Computed values

Calculations on the vanadium tin selenide VSnSe$_4$ [C2/m] with DFT-HSE06 yield a computed band gap of 0.00 eV.
With SevenNet-0 (machine-learned potential), we obtain for ordered ZnS$_{0.8}$Te$_{0.2}$ [I$\bar{4}$] a bulk modulus of 61 GPa.
With SCAN, we obtain for cubic perovskite BaFeO$_3$ ([111] axis strained uniaxially by -1.2%) a magnetic moment of 0.80 μB/atom. In experiments on unstrained BaFeO3 (cubic perovskite, Pm-3m), the saturation moment per atom is 0.7 μB (powder, in a saturating field, magnetisation).
With DFT-PBEsol, we obtain for MgAl2O4 spinel [Fd-3m] (+1.5% uniaxial strain along [111]) a computed band gap of 5.08 eV.
With DFT-PBEsol, we obtain for TaVMn intermetallic [Imma] a formation energy of -0.26 eV/atom.
With DD-RSH-CAM, we obtain for magnesia (MgO) [Pm$\bar{3}$m] a computed band gap of 5.73 eV. When MgO (Fm-3m) is measured, the band gap is 7.8 eV.
With DFT-PBEsol, we obtain for Cu5S [C2/m] a mean distance from the Cu site to its first shell of neighbours of 2.638 Å.
With GFN1-xTB (tight binding), we obtain for the indium gallium phosphide In$_5$GaP$_6$ [P3m1] ((0001) in-plane biaxial strain of -1%) a volume of 25.4 Å³/atom.
With SCAN, we obtain for Cu2SiSe3 [Cmc21] an electron effective mass of 0.12 m_e.
With DFT-r2SCAN, we obtain for Ru3Mo3Ni2 [P4mm] a density of 10.83 g/cm³, a mean distance to the nearest neighbour of 2.600 Å, a lattice constant a of 3.768 Å, a lattice constant c of 7.651 Å and a mean distance from the Ru site to its 12 nearest neighbours of 2.650 Å.
With v2-sregTM, we obtain for the molybdenum gallium carbide Mo$_2$GaC [C2/m] a density of states within about 0.2 eV of the Fermi level of 0.580 states/eV per atom.
Calculations on Nb$_2$CoAl$_4$ intermetallic [Cm] (ferromagnetic (001) planes stacked antiferromagnetically) with r²SCAN+rVV10 (remark: doubtful: it includes the strain energy of another functional's geometry) yield an energy relative to the ferromagnetic start of 3.38 meV per Co atom.
With RPA@r²SCAN, we obtain for TiRu$_2$Pt intermetallic [P4/mmm] (remark: doubtful: it includes the strain energy of another functional's geometry) a formation energy of -0.47 eV/atom.
Calculations on ScNbMnFe intermetallic [P4$_2$/mmc] with DFT-r2SCAN yield a computed band gap of 0.00 eV.
With DFT-HSE06, we obtain for HfZrCN [P4mm] a computed band gap of 0.00 eV.
Calculations on MgHf$_3$Pt$_2$ intermetallic [P4/mmm] with optB88-vdW (remark: without LO-TO splitting) yield a highest zone-center phonon of 289 cm-1.
With DFT-PBEsol, we obtain for the cesium cobalt sulfide CsCoS$_2$ [Immm] a formation energy of -0.74 eV/atom.
Calculations on La$_2$NiSn intermetallic [Pnma] with DFT-r2SCAN yield a density of states within about 0.4 eV of the Fermi level of 0.701 states/eV per atom, a shear modulus (Hill average) of 24.10 GPa, a Young's modulus (Hill average) of 62.93 GPa, a Poisson's ratio (Hill average) of 0.306, a longitudinal speed of sound in a polycrystal of 3.581 km/s and a transverse speed of sound in a polycrystal of 1.894 km/s.
Calculations on In$_4$Al$_2$NAs$_5$ [P3m1] with DFT-PBEsol yield a volume of 24.1 Å³/atom.
Calculations on LaFe$_2$Ga intermetallic [P6$_3$/mmc] with DFT-HSE06 yield a transverse speed of sound in a polycrystal of 2.555 km/s and an elastic Debye temperature of 307.3 K.
With DFT-PBEsol, we obtain for Sc$_5$Sb$_4$Te [Immm] a volume of 24.5 Å³/atom.
Calculations on In5N2P2Sb [R3m] (at 2 GPa) with DFT-r2SCAN yield a lattice constant a of 3.930 Å, a lattice constant c of 50.17 Å, a density of 5.832 g/cm³, a mean distance to the nearest neighbour of 2.341 Å, a shortest distance from In to its first shell of neighbours of 2.130 Å and a longest distance from In to its first shell of neighbours of 2.528 Å.
Calculations on the niobium vanadium nitride NbVN [P4/nmm] with BEEF-vdW yield a density of states within about 0.2 eV of the Fermi level of 0.479 states/eV per atom, a shear modulus (Hill average) of 143.8 GPa, a Young's modulus (Hill average) of 363.7 GPa, an elastic constant C12 of 182.3 GPa, an elastic constant C13 of 153.9 GPa and an elastic constant C33 of 416.6 GPa.
With DFT-r2SCAN, we obtain for the scandium nickel sulfide Sc$_2$Ni$_2$S$_7$ [Fd$\bar{3}$m] a density of states within about 0.4 eV of the Fermi level of 0.329 states/eV per atom.
With DFT (LDA), we obtain for Cu2HgSiS2Se2 [Fmm2] a formation energy of -0.40 eV/atom.
With DFT (LDA), we obtain for U$_2$CoPtPb intermetallic [Pmc2$_1$] a density of states within about 0.2 eV of the Fermi level of 2.307 states/eV per atom, a spin polarisation near the Fermi level of 68.01 % and a largest spin moment on one atom of 1.368 μB.
With DFT-r2SCAN, we obtain for the copper aluminum tin selenide CuAlSnSe$_4$ [Imma] a volume of 22.3 Å³/atom.
Calculations on the yttrium nickel germanide Y$_3$Ni$_4$Ge$_4$ [Immm] with DFT-HSE06 yield a density of states within about 0.4 eV of the Fermi level of 0.357 states/eV per atom.
With PET-MAD-S 1.6 (machine-learned potential), we obtain for CaYAu$_2$Sn$_2$ intermetallic [P$\bar{3}$m1] a volume of 24.3 Å³/atom.
Calculations on CuOF [C2/m] with HISS yield a largest spin moment on one atom of 0.448 μB.
Calculations on the tungsten vanadium oxide W$_2$VO$_6$ [P4$_2$/mnm] with DFT-HSE06 yield a transverse speed of sound in a polycrystal of 3.910 km/s and an elastic Debye temperature of 589.2 K.
With SevenNet-0 (machine-learned potential), we obtain for MnPt$_4$Fe$_5$ intermetallic [P4/m] (remark: without LO-TO splitting) a highest zone-center phonon of 226 cm-1.